Computed values

Calculations on a neutral C vacancy in Y2CN2O2 (space group P63/mmc) (42-atom cell) with PBEsol yield a theoretical maximum bandgap in the neighbourhood of the Fermi energy of 2.701 eV and a theoretical electronic gap between occupied and empty levels of 0.943 eV.
Calculations on IrGeSe (space group P-1) with vdW-DF3-opt2 yield a theoretical maximum bandgap in the neighbourhood of the Fermi energy of 0.744 eV and a theoretical electronic gap between occupied and empty levels of 0.744 eV.
With HSE06, we obtain for a neutral Cs vacancy in Cs2SnHg2Te4 (space group P-1) (36-atom cell) a theoretical maximum bandgap in the neighbourhood of the Fermi energy of 0.588 eV and a theoretical electronic gap between occupied and empty levels of 0.000 eV.
Calculations on TlHgInCl6 (space group P312) with r2SCAN yield a theoretical maximum bandgap in the neighbourhood of the Fermi energy of 2.950 eV and a theoretical electronic gap between occupied and empty levels of 2.950 eV.
With HSE06, we obtain for an Y dopant on a La site in MgLa2TiO6 (space group P21/c) (1 in every 8 substituted) a theoretical maximum bandgap in the neighbourhood of the Fermi energy of 5.027 eV and a theoretical electronic gap between occupied and empty levels of 5.027 eV.
Calculations on a Ru dopant on a W site in tetragonal BaWO4 (with 25% ruthenium) with HSE06 yield a theoretical maximum bandgap in the neighbourhood of the Fermi energy of 2.533 eV, a theoretical electronic gap between occupied and empty levels of 2.533 eV, a total magnetic moment per cell of 2 μB and a highest spin moment of any atom of 0.950 μB.
Calculations on the neutral H interstitial in ordered HfGe0.5Si0.5O4 (space group Cmmm) (24 atoms per supercell) with r²SCAN+D3(BJ)-ATM yield a theoretical maximum bandgap in the neighbourhood of the Fermi energy of 2.231 eV and a theoretical electronic gap between occupied and empty levels of 0.000 eV.
With HISS, we obtain for As substituting for Se in chalcopyrite AgInSe2 (space group I-42d) (1 in 20) (remark: doubtful) a theoretical maximum bandgap in the neighbourhood of the Fermi energy of 0.828 eV, a theoretical electronic gap between occupied and empty levels of 0.828 eV and a total magnetic moment per cell of 1 μB. In experiments on undoped AgInSe2 (I-42d), the band gap is 1.18 eV.
Calculations on a N dopant on an O site (site 2 of 7) in Li2Ti6O13 (space group C2/m) (with 3.85% nitrogen) with PBEsol yield a theoretical maximum bandgap in the neighbourhood of the Fermi energy of 2.170 eV and a theoretical electronic gap between occupied and empty levels of 0.436 eV. As measured, undoped Li2Ti6O13 (C2/m) has a band gap of 3.52 eV (powder).
Calculations on In substituting for Sn in KSn2I5 (space group Fmmm) (1 in 8) with optB86b-vdW (remark: doubtful: the cells may differ in a second way, such as a distortion that only some of them made, so their differences needn't come from the stated change) yield a theoretical maximum bandgap in the neighbourhood of the Fermi energy of 1.242 eV and a theoretical electronic gap between occupied and empty levels of 0.000 eV.
With HLE17, we obtain for ordered In0.5Al0.5As0.5Sb0.5 (space group Pm) a theoretical maximum bandgap in the neighbourhood of the Fermi energy of 0.363 eV and a theoretical electronic gap between occupied and empty levels of 0.363 eV.
With HSE06, we obtain for Cl substituting for S (site 1 of 2) in Cd4S3Se (space group P-4m2) (1 in 12) a theoretical maximum bandgap in the neighbourhood of the Fermi energy of 1.729 eV and a theoretical electronic gap between occupied and empty levels of 0.000 eV.